First-principles data

| Formula | Space group | Case | Functional | Remark | Result | experiment |
|---|---|---|---|---|---|---|
| BaSrHfGeO6 | #216 | - | MACE-MPA-0 (machine-learned potential) | without LO-TO splitting | highest zone-center phonon frequency 728 cm⁻¹ | - |
| TiMoN2 | #164 | - | PW91 | - | mean Fermi velocity 3.672 10⁵ m/s | - |
| TaNbCo6 | P4/mmm | - | DFT (r2SCAN) | - | density of states within about 0.2 eV of the Fermi level 0.878 states/eV per atom | - |
| ordered Ba0.5Sr0.5TiO3 | #8 | +1.5% biaxial strain in the (001) plane | DFT (r2SCAN) | without LO-TO splitting | highest zone-center phonon frequency 732 cm⁻¹ | - |
| BaLaBiI8 | #5 | - | DFT (PBEsol) | - | hole mass (harmonic mean over directions) 0.808 m_e | - |
| Zr10Al3Sb3 | #189 | - | LAK | - | calculated band gap 0.00 eV | - |
| B1 LaP | - | -1.2% biaxial strain in the (001) plane | PBE0 | doubtful: the step to a band edge, which was taken from another method's bands, may not hold here | calculated smallest direct gap 1.087 eV | - |
| B20 NiSi | P213 | - | DFT-LDA | - | volume 10.9 Å³ per atom | NiSi (Pnma): volume 12.10 Å³/atom (diffraction) |